Simulation summary

- Al1 Ba3 O5 (#62): r²SCAN bulk modulus B0 77 GPa
- NbCoSn half-Heusler: r2SCAN's bands fitted to HSE06's (with spin-orbit coupling) band gap used in the calculation (HSE06 with spin-orbit coupling) 1.41 eV
- ScAl3N4 (Cm), temperature: 300, mass of: Al, mass: 69.7: Boltzmann equation in r2SCAN, with Al's mass set to 69.7 off-diagonal share of the phonon thermal conductivity at 300 K from r2SCAN Boltzmann transport with one atomic species assigned a different mass 0.00 %, four-phonon scattering fraction for heat-carrying modes at 300 K from the Boltzmann transport equation with r2SCAN and an altered atomic mass for one element 2.0 %, Λ50 at 300 K (phonon BTE, r2SCAN, mass of one element changed) 139.4 nm, κph,a (300 K, r2SCAN BTE, modified mass for one atomic species) 68.45 W/m·K, b-direction κph at 300 K from the Peierls–Boltzmann equation at the r²SCAN level, with one element assigned a different atomic mass 90.71 W/m·K, c-axis lattice thermal conductivity at 300 K from the Boltzmann transport equation in r2SCAN with the atomic mass of one element altered 61.37 W/m·K
- Ag1 Hg3 Y4 (#139): r2SCAN+rVV10, with independent particles film extinction coefficient at 365 nm 2.54, n_film(365 nm) 2.26
- Mo1 O5 P1 (#85): r2SCAN+U+rVV10 cell volume per atom 11.4 Å³/atom [measured: Mo1 O5 P1 (Cc): volume = 12.23 Å³/atom (300 K, diffraction)]
- Al1 S6 Y3 (#36): derived from AMSET without the carriers' screening of phonons (r2SCAN's bands fitted to HSE06's, with spin-orbit coupling), and from the phonons' Boltzmann equation (r2SCAN+rVV10) peak n-type ZT at 900 K with the lattice thermal conductivity scaled from 300 K 0.28
- Al3 Ta1 Ti4 (#123), temperature: 300: PET-OMat, anharmonic (SCPH), static frequency at 300 K, on a structure that the potential relaxed and DFT didn't static SCPH frequency of the lowest zone-center optical mode at 300 K using an MLIP 138 cm-1
- Ba1 Cl8 Cs6 (#225): HSE calculated lowest direct bandgap 6.19 eV
- As1 Rh1 S1 (#198): r2SCAN+rVV10 cell volume per atom 16.2 Å³/atom
- C4 Hf1 Ti3 (#166): r²SCAN formation enthalpy -0.97 eV atom⁻¹
- Hf4CuSi3 (Pmm2): r²SCAN plasma energy ħω_p (r2SCAN) 3.72 eV, ρ(300 K) for 8 nm × 8 nm wire from r2SCAN 32.7 μΩ·cm, ρph(77 K) from Ziman's formula with r2SCAN 4.87 μΩ·cm, τ_Drude (300 K, r2SCAN) 11.6 fs, temperature coefficient of the phonon-limited resistivity at 300 K in r2SCAN 0.369 % per K, ratio of the resistivity along the least conductive direction to that along the most conductive 2.85
- Ba2 Hf1 O4 (#139): HSE06, with r2SCAN's spin-orbit correction calculated energy gap of the photodiode's absorbing layer 4.85 eV
- Ag6Si2O7 (silver pyrosilicate) (#13): HSE calculated energy band gap 1.45 eV
- Ag3 As7 Sn1 (#11): r²SCAN density 6.25 g/cc, ΔE vs. competing phases 0 meV per atom, crystal binding energy relative to isolated atoms 2.91 eV atom⁻¹
- H3 La2 O1 (#224): r2SCAN+rVV10 shear modulus μ 43 GPa, Young's modulus 111 GPa
- Ir3 Ti4 (#2): r²SCAN cell volume per atom 14.9 Å³/atom